Crystal & Space group & System & Functional & Remark & Result & experiment \\
\hline
(010) Pt2Mo-type VNi₂ surface & #71 & film 5.3 angstroms in thickness & GGA-PBEsol & - & workfunction 4.56 eV & - \\
CsCl-type CsI & Pm-3m & - & HSE & - & theoretical maximum gap around the Fermi energy 4.676 eV; theoretical energy gap between occupied and unoccupied states 4.676 eV & optical gap 5.88 eV (9 K, three-photon spectroscopy) \\
(111) L12 Pt₃Mn surface & #221 & film 6.8 angstroms in thickness & GGA-PBE & - & workfunction 5.23 eV & - \\
K2ReI6 & Fm-3m & - & RPBE & doubtful: it includes the strain energy of another functional's geometry & enthalpy of formation -0.83 eV per atom & - \\
Ga₄AlP₄As & #160 & - & SevenNet-l3i5 (machine-learned potential) & - & enthalpy of formation -0.45 eV per atom & - \\
MoTaS₂Se₂ & #187 & iodine substitutional on sulfur (IS), 1/8 substitution & PBE+D3(BJ) & - & energy of substitution 0.50 eV & - \\
ordered Si₀.₅Ge₀.₅ & #8 & - & mBJ & - & theoretical maximum gap around the Fermi energy 1.140 eV; theoretical energy gap between occupied and unoccupied states 1.140 eV & Si0.5Ge0.5 (alloy, amorphous): optical gap 1.45 eV (film, hydrogenated a-Si,Ge:H, about 50 at.% Ge, glow discharge, Tauc plot) \\
ordered Sn₀.₅Si₀.₅O₂ & #65 & - & HSE03 & - & theoretical maximum gap around the Fermi energy 3.740 eV; theoretical energy gap between occupied and unoccupied states 3.740 eV & - \\
Be2Zn3S4Se & R3m & neutral S vacancy (site 4 of 4), 40-atom cell, from the pure elements & PBEsol+D3(BJ) & doubtful: it includes the strain energy of another functional's geometry & defect formation energy 4.24 eV & - \\
Ti₂Pt₂GeSi & #115 & neutral antisite platinum on the germanium sublattice (PtGe), in-plane strain: -0.75% biaxial, plane: (001), cell size: 48 atoms, μi = μi(pure element) & LDA & doubtful: it includes the strain energy of another functional's geometry & defect formation energy 2.55 eV & - \\
Zr₂TiSnN₄Cl₄ & #42 & neutral antisite titanium on the zirconium sublattice (TiZr), 36-atom host supercell, chemical potentials taken from the elemental phases & MACE-MPA-0+D3(BJ) (machine-learned potential) & - & defect formation energy 0.59 eV & - \\
Ta₂MoO₈ & - & two-dimensional structure & GGA-PBE & doubtful & harmonic mean of the directional hole effective masses 5.833 mₑ & - \\
NiCu9 & P-6m2 & Ag substituting for Cu (site 1 of 5), 11.1% Ag & WC & - & N(E) within ~0.4 eV of EF 0.471 states/eV per atom; total spin magnetic moment of the cell 0.092 μB; maximum local spin moment 0.107 μB & - \\
TiSiO₄ & #65 & tantalum substitutional on titanium (TaTi), 1/4 substitution & MACE-MPA-0 (machine-learned potential) & - & energy of substitution 0.31 eV & - \\
(110) TiRu₂Cu surface & #123 & film 6.5 angstroms in thickness & r²SCAN & - & N(E) within ~0.2 eV of EF 1.075 states/eV per atom & - \\
(100) BaSrRuO₄ surface & #107 & film 9.7 angstroms in thickness & GGA-PBEsol & - & average nearest-neighbor distance ⟨dNN⟩ 2.150 Å; z_max − z_min of the slab's atomic positions 8.062 Å; shortest interatomic distance d_min 1.887 Å & - \\
(0001) A-type Sc₂O₃ surface & - & film 11.1 angstroms in thickness & r²SCAN & - & conduction band minimum below the vacuum level 2.96 eV & - \\
(001) CdHfO₃ surface & #12 & film 7.1 angstroms in thickness & SevenNet-l3i5 (machine-learned potential) & - & specific surface energy 0.84 J/m² & - \\
(100) TaNbCN surface & #44 & film 7.5 angstroms in thickness & PET-MAD-S 1.6 (machine-learned potential) & - & specific surface energy 3.23 J/m² & - \\
Au₂In₃Sn & #160 & - & PET-OMAD-S (machine-learned potential) & - & minimum optical phonon frequency ω_min at the Γ point (imaginary modes negative) 27.15 cm-1 & - \\
Cr2AsSb & Pmn21 & - & PET-OMat-S (machine-learned potential) & - & bulk modulus B 58 GPa & - \\
(100) Cu2Sb-type MnAlGe surface & #129 & film 7.7 angstroms in thickness & r²SCAN & doubtful: it includes the strain energy of another functional's geometry & specific surface energy 1.35 J/m² & - \\
(111) CeB₆ surface & #221 & film 4.7 angstroms in thickness & r²SCAN & - & maximum local spin moment 0.894 μB & - \\
MgZnTe2 & R3m & (11-20) surface, 8.8 Å film & GGA-PBEsol & - & average nearest-neighbor distance ⟨dNN⟩ 2.637 Å; z_max − z_min of the slab's atomic positions 7.366 Å; shortest interatomic distance d_min 2.575 Å & - \\
GaLuO₃ & #8 & - & MACE-MPA-0 (machine-learned potential) & - & average volume per atom 12.6 Å³ per atom & - \\
ordered PtS₀.₅Se₁.₅ & #8 & two-dimensional structure, layer number N = 1 & r²SCAN+D3(BJ) & - & average nearest-neighbor distance ⟨dNN⟩ 2.451 Å; z_max − z_min of the atomic positions 2.723 Å; unit-cell parameter a 3.645 Å; b-axis lattice constant 6.313 Å & - \\
ordered NiGe₀.₅Si₀.₅ & #26 & - & GGA-PBE & - & N(E) within ~0.2 eV of EF 0.303 states/eV per atom; GH 69.42 GPa; VRH-averaged elastic modulus E 180.2 GPa & - \\
(100) NbW₂CN₂ surface & #5 & film 9.1 angstroms in thickness & GGA-PBEsol & - & average nearest-neighbor distance ⟨dNN⟩ 2.105 Å; z_max − z_min of the slab's atomic positions 7.903 Å; shortest interatomic distance d_min 2.037 Å & - \\
GdBi₂O₄I & #123 & yttrium substitutional on gadolinium (YGd), 1/4 substitution & GGA-PBEsol & - & energy of substitution -0.22 eV & - \\
(112̄0) wurtzite GaP surface & #186 & film 7.7 angstroms in thickness & rSCAN & - & conduction band minimum below the vacuum level 3.85 eV & GaP (F-43m): electron affinity 3.8 eV \\
ordered ZnS₀.₅Se₀.₅ & #156 & neutral zinc vacancy (VZn) (next to 3 S and 1 Se), in-plane strain: +1% biaxial, plane: (0001), cell size: 36 atoms, μi = μi(pure element) & MS2 & doubtful: it includes the strain energy of another functional's geometry & defect formation energy 3.79 eV & - \\
CdMg₂ZnTe₄ & #8 & - & GGA-PBEsol & - & theoretical maximum gap around the Fermi energy 1.379 eV; theoretical energy gap between occupied and unoccupied states 1.379 eV & - \\